Computed values

We ran r²SCAN on orthorhombic Y₃Si₄ (Cmcm) and found that its net magnetization is 0.00 μB per atom.

Experiment gives ThSn3 (Pm-3m) a volume of 26.31 Å³/atom (diffraction). When AuCu3-type ThSn3 (Pm-3m) is calculated with r2SCAN+rVV10, the V/N is 26.3 Å3/atom.